DFT results

HSE06+D3 predicts that hydrophilite (CaCl2) has a theoretical smallest valence-to-conduction band separation at the same k-point of 7.04 eV. Measurements on it find a band gap of 10.5 eV (single crystal, XPS and quantum yield).

rVV10 gives La3S4 (I-43d) a mean atomic volume of 24 Å³/atom. As measured, it has a volume of 23.76 Å³/atom (diffraction).

revPBE gives Th2Se5 (Pbcn, No. 60) an E_form of -1.5 eV/atom.

r2SCAN predicts that LiYbW2O8 (P2/c) has a magnetic moment of 0.1 Bohr magnetons per atom.